{"formula": "tetragonal Cr2ZnO4", "sg": "I4_1/amd", "case": "(001) in-plane biaxial strain of +2.25%", "xc": "LDA+U", "calculated minimum direct band gap [eV]": 1.970}
{"formula": "zinc-blende InP", "sg": "F-43m", "case": "sheared by +2.4% between the [110] and [001] axes", "observed": "unstrained InP (zinc blende, F-43m): band gap = 1.34 eV (300 K)", "xc": "GW (G₀W₀@PBE)", "calculated energy gap [eV]": 0.94}
{"formula": "monoclinic SnGe3Si2N8", "sg": "Pm", "case": "-0.75% strain applied along the [100] axis", "xc": "GGA-PBE", "atomic volume [Å3/atom]": 12.5}
{"formula": "CdPbBr4", "case": "isolated sheet, +1% in-plane biaxial strain", "xc": "HSE", "calculated minimum direct band gap [eV]": 4.580}
{"formula": "rhombohedral Ga7Te10", "sg": "R32", "case": "under uniaxial strain of +2.4% in the [1-100] direction, other dimensions fixed", "xc": "HSE06@PBE", "calculated energy gap [eV]": 1.55}
{"formula": "tetragonal MgTe3", "sg": "P-42_1m", "case": "(001) in-plane biaxial strain of -1%", "xc": "GGA-PBEsol", "remark": "without LO-TO splitting", "maximum zone-center phonon frequency (no LO-TO splitting) [cm-1]": 244}
{"formula": "rhombohedral NbScPS2", "sg": "R3m", "case": "(0001) in-plane biaxial strain of -0.5%", "xc": "optB88-vdW", "mean density of states in a window of roughly ±0.2 eV centred on E_F [states/eV per atom]": 0.476, "energy difference ΔE with respect to the unstrained lattice [meV/atom]": 0.469, "average of the two in-plane principal stresses (tension taken as positive) [GPa]": -0.878}
{"formula": "RbCl", "sg": "Pm-3m", "case": "-1% biaxial strain in the (110) plane", "observed": "unstrained RbCl (Fm-3m): volume = 35.63 Å³/atom (diffraction)", "xc": "GGA-PBEsol", "atomic volume [Å3/atom]": 29.0}
{"formula": "B2 CdCa", "sg": "Pm-3m", "xc": "GGA-PBE", "enthalpy of formation [eV atom⁻¹]": -0.36}
{"formula": "tetragonal RuHfPb2O6", "sg": "P4/mmm", "xc": "SevenNet-l3i5 (machine-learned potential)", "enthalpy of formation [eV atom⁻¹]": -1.72}
{"formula": "HAlO2", "sg": "Pmn21", "case": "at 5 GPa", "xc": "GW (G₀W₀@PBE)", "calculated energy gap [eV]": 8.75}
{"formula": "anatase TiO2", "case": "(001) in-plane biaxial strain of +3%", "xc": "r²SCAN", "lowest optical phonon frequency at Γ (imaginary shown as negative) [cm-1]": 42.64}